- rhombohedral SbI3 (space group R-3): rev-vdW-DF2 volume 41.0 Å³ per atom; vs experimental value: volume = 42.20 Å³/atom (diffraction)
- BiNaCs2I6 (space group No. 139): r²SCAN volume 47.3 Å³ per atom